Calculated properties

[r2SCAN+rVV10] Mn2SrSb2 [No. 164]: largest local moment = 4.24 μ_B, magnetisation μ0M = 0.00 T
[a fit to the RPA's screening (on r2SCAN's bands)] Ag2KPS4 [No. 121]: screening wave vector = 1.27 Å⁻¹
[r2SCAN] σ-Ba2P2O7: volumetric mass density = 4.13 g cm⁻³, E_coh per atom = 5.77 eV atom⁻¹; vs experiment: Ba2P2O7 (phase not stated): density 3.9 g/cm³ (293 K)
[r2SCAN+rVV10] simple cubic Bi: mean atomic volume = 34 Å^3/atom; vs experiment: Bi (R-3m): volume 35.07 Å³/atom (78 K, diffraction)
[r2SCAN+rVV10] RbNaSO4 [I-4]: volumetric mass density = 2.88 g cm⁻³, E_coh per atom = 4.33 eV atom⁻¹
[r2SCAN+rVV10] Hf2BaSe4 [No. 10]: mean atomic volume = 27 Å^3/atom
[PBEsol] Zr2SiAs3 [No. 115]: ρ(300 K) = 27 μΩ cm
[r2SCAN+rVV10] SnTe [P63/mmc]: magnetic moment per atom = 0.0 μ_B/atom
[r2SCAN+rVV10] BaCsAs [No. 62]: orientation-averaged dn/dp = 27.97 10⁻³ per GPa, maximum stress-optic coefficient = 35.58 per TPa, highest AO figure of merit for longitudinal acoustic waves = 58.5 10⁻¹⁵ s³/kg, largest Brillouin scattering figure of merit n⁷p²/ρv = 548.6 10⁻⁹ m² s/kg
[r2SCAN+rVV10, for the best-conducting or the mean polarisation] Lu2SbO2 [No. 139]: lowest plasmon excitation energy (polarization-averaged or polarized along the best-conducting direction) = 2.37 eV
[r2SCAN] La2H2Se [No. 164]: theoretical band-gap energy = 0.0 eV
[r2SCAN+rVV10] YBO3 [No. 167]: mean atomic volume = 12 Å^3/atom; vs experiment: YBO3 (Cmcm): volume 10.89 Å³/atom (diffraction)
[r2SCAN+rVV10] AcTeSe [No. 71]: formation enthalpy = -1.9 eV atom⁻¹
[r2SCAN] VNbO5 [No. 33]: theoretical direct band gap = 2.42 eV
[HSE06+D3] NaPS2 [No. 15]: theoretical band-gap energy = 2.5 eV
[r2SCAN+rVV10] Cu2GeTe3 [No. 44]: formation enthalpy = -0.1 eV atom⁻¹; vs experiment: Cu2GeTe3 (phase not stated): formation enthalpy -92 kJ/mol (298 K, EMF)
[r2SCAN] Hf3Ba4PoO12 [No. 87]: mean atomic volume = 15 Å^3/atom
[PBEsol] Ti5Si3C [No. 193]: average linear CTE at 300 K from full quasi-harmonic PBEsol calculations = 8.3 ppm/°C, degree of compensation of positive thermal expansion by NTE modes at T = 300 K, calculated with PBEsol = 0.0 %
[r2SCAN] GaZnYbH [No. 129]: magnetic moment per atom = 0.0 μ_B/atom
[HSE06] PbBaF4 [No. 123]: theoretical band-gap energy = 5.4 eV
[r2SCAN] Na3TlF6 [R3]: theoretical direct band gap = 4.19 eV
[r2SCAN] RuReW5Ta3 [No. 99]: formation enthalpy = -0.2 eV atom⁻¹
[isotropic Eliashberg theory in PBEsol] MoGaB [Cmcm]: superconducting transition temperature from isotropic Eliashberg theory = 0.0 K
[r2SCAN+rVV10] plumboselite (Pb3O2(SeO3)) [Cmc21]: mean atomic volume = 18 Å^3/atom; vs experiment: volume 18.11 Å³/atom (diffraction)
[r2SCAN] CsLuGaF7 [P4mm]: high-frequency dielectric constant ε∞ = 2.12, frequency of the lowest Γ-point optical mode = -70 cm^-1, maximum phonon frequency ω_max at Γ (with NAC) = 693 cm^-1
[r2SCAN] TaZrN3 [No. 161]: formation enthalpy = -1.5 eV atom⁻¹
[r2SCAN] MgB2O4 [No. 148]: theoretical band-gap energy = 6.7 eV
[r2SCAN+rVV10] TiHf2SiO8 [No. 82]: mean atomic volume = 10 Å^3/atom
[HSE06+D3, of the electrons alone, at long wavelengths] In2Se3 [No. 164]: Δn = 0.316, index of refraction = 2.943
[r2SCAN+rVV10, from the optical spectrum] pašavaite (Pb2Pd3Te2): free-carrier plasma frequency ωp = 3.13 eV
[r2SCAN+rVV10 with independent particles and r2SCAN+rVV10's gap] Cd2SI2 [No. 166]: IPA optical dielectric constant = 6.43, polarization-dependent absorption edge shift = 0.00 eV
[r2SCAN+rVV10] HgTl2GeTe4 [No. 121]: frequency of the lowest Γ-point optical mode = 22 cm^-1, maximum phonon frequency ω_max at Γ (with NAC) = 223 cm^-1